DFT results

When a Cs substitutional on Ba in Ba$_2$LaO$_6$Ta (C2/m, monoclinic) (1 in 8) is calculated with HSE06, the theoretical max. energy gap near E$_F$ is 4.774 eV, the theoretical ε(lowest unoccupied) − ε(highest occupied) is 0.000 eV, the net spin magnetization integrated over the cell is 1 μ_B and the highest spin magnetic moment among all atomic sites is 0.158 μ_B.
We ran CAM-B3LYP on a Zn substitutional on Sn in Ca$_2$O$_4$Sn (Pbam, orthorhombic) (1 in 4) and found that its theoretical max. energy gap near E$_F$ is 3.050 eV, its net spin magnetization integrated over the cell is 2 μ_B and its highest spin magnetic moment among all atomic sites is 0.333 μ_B. Experiment gives undoped Ca2O4Sn (Pbam) a band gap of 5.05 eV.
When a Se substitutional on P (next to 1 Al and 3 In) in Al$_3$As$_2$InP$_2$ (R3m, rhombohedral) (1 in 8) is calculated with r²SCAN+D3(BJ)-ATM, the theoretical max. energy gap near E$_F$ is 1.627 eV and the theoretical ε(lowest unoccupied) − ε(highest occupied) is 0.000 eV.
When a Lu substitutional on Mg in B$_4$Mg (Pnma, orthorhombic) (1 in 8) is calculated with HSE06, the theoretical max. energy gap near E$_F$ is 0.273 eV and the theoretical ε(lowest unoccupied) − ε(highest occupied) is 0.000 eV.
When a Rh substitutional on Ta in LaO$_4$Ta (Cmc2$_1$, orthorhombic) (1 in 4) is calculated with HSE06 (remark: doubtful), the theoretical max. energy gap near E$_F$ is 1.788 eV.
When As$_3$Ga$_2$In (P1, triclinic) is calculated with LAK, the theoretical max. energy gap near E$_F$ is 1.028 eV and the theoretical ε(lowest unoccupied) − ε(highest occupied) is 1.028 eV.
When AlN$_5$PSc$_2$Y$_3$ (P1, triclinic) (middle pair) is calculated with r²SCANh, the theoretical max. energy gap near E$_F$ is 1.014 eV and the theoretical ε(lowest unoccupied) − ε(highest occupied) is 1.014 eV.
We ran r²SCAN on a sheet of In2Ga4Te3S3 and found that its theoretical max. energy gap near E$_F$ is 1.745 eV and its theoretical ε(lowest unoccupied) − ε(highest occupied) is 1.745 eV.
We ran HSE06 on a Si substitutional on Ge in Ca$_2$GeS$_4$ (Ama2, orthorhombic) (1 in 4) and found that its theoretical max. energy gap near E$_F$ is 3.690 eV and its theoretical ε(lowest unoccupied) − ε(highest occupied) is 3.690 eV.
We ran r²SCAN on a Fe substitutional on Hg in hexagonal HgO (1 in 12) (remark: doubtful: the moment doesn't fit the electron count, so bands are partly filled on this k-mesh) and found that its theoretical max. energy gap near E$_F$ is 0.661 eV and its theoretical ε(lowest unoccupied) − ε(highest occupied) is 0.000 eV. In experiments on undoped HgO (montroydite, Pnma), the band gap is 1.9 eV.
When neutral antisite Cd on the Zn sublattice in Cd$_2$MgO$_5$Zn$_2$ (Cm, monoclinic) (30-atom cell) is calculated with mBJ, the theoretical max. energy gap near E$_F$ is 1.994 eV and the theoretical ε(lowest unoccupied) − ε(highest occupied) is 1.994 eV.
When a vanadium substitutional on Ti in 1T-S$_2$Ti (1 in 9) is calculated with HSE06+D3(BJ), the theoretical max. energy gap near E$_F$ is 0.454 eV, the theoretical ε(lowest unoccupied) − ε(highest occupied) is 0.000 eV, the net spin magnetization integrated over the cell is 1.008 μ_B and the highest spin magnetic moment among all atomic sites is 1.428 μ_B. In experiments on undoped S2Ti (C6 (CdI2 type), P-3m1), the optical gap is 0.7 eV (298 K, near-stoichiometric, slightly Ti-rich).
When a Si substitutional on Sb (site 1 of 4) in AlAs$_2$In$_3$Sb$_2$ (Cm, monoclinic) (1 in 8) is calculated with HSE06, the theoretical max. energy gap near E$_F$ is 0.251 eV and the theoretical ε(lowest unoccupied) − ε(highest occupied) is 0.000 eV.
We ran HSE06 on LiS$_2$Y (I4$_1$/amd, tetragonal) and found that its theoretical max. energy gap near E$_F$ is 2.949 eV and its theoretical ε(lowest unoccupied) − ε(highest occupied) is 2.949 eV.
We ran HSE06+D3(BJ) on I (P2/c, monoclinic) and found that its theoretical max. energy gap near E$_F$ is 1.400 eV and its theoretical ε(lowest unoccupied) − ε(highest occupied) is 1.400 eV. When I (Cmce) is measured, the band gap is 1.24 eV.
We ran PBEsol on a Co substitutional on Ni in O1-NiO$_2$ (P$\bar{3}$m1, trigonal) (1 in 9) (remark: doubtful) and found that its theoretical max. energy gap near E$_F$ is 0.411 eV.
We ran DD-r²SCANH on a Pd substitutional on Pt (site 2 of 2) in As$_2$PtSi$_3$ (P1, triclinic) (1 in 6) and found that its theoretical max. energy gap near E$_F$ is 0.589 eV and its theoretical ε(lowest unoccupied) − ε(highest occupied) is 0.589 eV.
When rhombohedral GaLaO$_3$ (R$\bar{3}$c, rhombohedral) is calculated with HSE06, the theoretical max. energy gap near E$_F$ is 5.505 eV and the theoretical ε(lowest unoccupied) − ε(highest occupied) is 5.505 eV. In the lab, GaLaO3 (orthorhombic perovskite, Pnma) shows a band gap of 4.4 eV.
When a S substitutional on O (next to 1 Bi) in Ba$_2$BiKO$_5$ (Immm, orthorhombic) (1 in 20) is calculated with DD-RSH-CAM, the theoretical max. energy gap near E$_F$ is 4.022 eV and the theoretical ε(lowest unoccupied) − ε(highest occupied) is 4.022 eV.
When a Mn substitutional on Cu in 2H-AlCuO$_2$ (P6$_3$/mmc, hexagonal) (1 in 8) is calculated with SCAN0 (remark: doubtful), the theoretical max. energy gap near E$_F$ is 1.456 eV.
When an In substitutional on Ga (site 3 of 4) in Al$_3$AsGa$_4$Sb$_6$ (Cm, monoclinic) (1 in 12) is calculated with r²SCANh, the theoretical max. energy gap near E$_F$ is 0.227 eV and the theoretical ε(lowest unoccupied) − ε(highest occupied) is 0.227 eV.
We ran r²SCAN on Ga3Al5P4As4 (P1) and found that its theoretical max. energy gap near E$_F$ is 1.678 eV and its theoretical ε(lowest unoccupied) − ε(highest occupied) is 1.678 eV.
We ran HSE06 on a neutral vacancy on the Be sublattice (site 2 of 2) in Be$_2$Te$_3$Zn (Cc, monoclinic) (36-atom cell) (remark: doubtful: a hybrid seldom loses a moment, so this one has probably kept a false state from its start) and found that its theoretical max. energy gap near E$_F$ is 2.576 eV, its theoretical ε(lowest unoccupied) − ε(highest occupied) is 0.000 eV, its net spin magnetization integrated over the cell is 0.000 μ_B and its highest spin magnetic moment among all atomic sites is 0.021 μ_B.
When In substituting for Ga (site 2 of 3) in Ga2AlSb3 (Pmm2) (1 in 8) is calculated with PBEsol+D3(BJ), the theoretical max. energy gap near E$_F$ is 0.229 eV and the theoretical ε(lowest unoccupied) − ε(highest occupied) is 0.229 eV.
When O$_4$SrY$_2$ (Cmcm, orthorhombic) is calculated with HSE12s, the theoretical max. energy gap near E$_F$ is 4.964 eV and the theoretical ε(lowest unoccupied) − ε(highest occupied) is 4.964 eV. As measured, O4SrY2 (Pnma) has a band gap of 6.1 eV (vacuum-ultraviolet reflectance).
When Al$_2$BGa$_4$P$_7$ (R3m, rhombohedral) is calculated with HSE06, the theoretical max. energy gap near E$_F$ is 1.470 eV and the theoretical ε(lowest unoccupied) − ε(highest occupied) is 1.470 eV.
We ran BLYP+D3 on a neutral vacancy on the Te sublattice (site 5 of 7) in CdTe$_7$Zn$_6$ (R3m, rhombohedral) (42-atom cell) and found that its theoretical max. energy gap near E$_F$ is 1.002 eV and its theoretical ε(lowest unoccupied) − ε(highest occupied) is 1.002 eV.
When a neutral Bi vacancy in BiSO (I4/mmm) (30-atom cell) is calculated with r²SCAN (remark: doubtful), the theoretical max. energy gap near E$_F$ is 0.687 eV.
When a P substitutional on Te in CdS$_2$TeZn$_2$ (Imm2, orthorhombic) (1 in 5) is calculated with HSE06 (remark: doubtful: a hybrid seldom loses a moment, so this one has probably kept a false state from its start), the theoretical max. energy gap near E$_F$ is 1.164 eV, the theoretical ε(lowest unoccupied) − ε(highest occupied) is 0.000 eV, the net spin magnetization integrated over the cell is 0.000 μ_B and the highest spin magnetic moment among all atomic sites is 0.000 μ_B.
When neutral antisite Hg on the Zn sublattice (next to 2 S and 2 Se) in HgSSe$_3$Zn$_3$ (P1, triclinic) (32-atom cell) is calculated with PBEsol, the theoretical max. energy gap near E$_F$ is 0.443 eV and the theoretical ε(lowest unoccupied) − ε(highest occupied) is 0.443 eV.
When a Lu substitutional on Ca in a sheet of AtCaF (1 in 8) is calculated with GAM (remark: doubtful: the moment doesn't fit the electron count, so bands are partly filled on this k-mesh), the theoretical max. energy gap near E$_F$ is 2.639 eV and the theoretical ε(lowest unoccupied) − ε(highest occupied) is 0.000 eV.
When kesterite Cu$_2$S$_4$SnZn is calculated with DD-RSH-CAM, the theoretical max. energy gap near E$_F$ is 1.666 eV and the theoretical ε(lowest unoccupied) − ε(highest occupied) is 1.666 eV.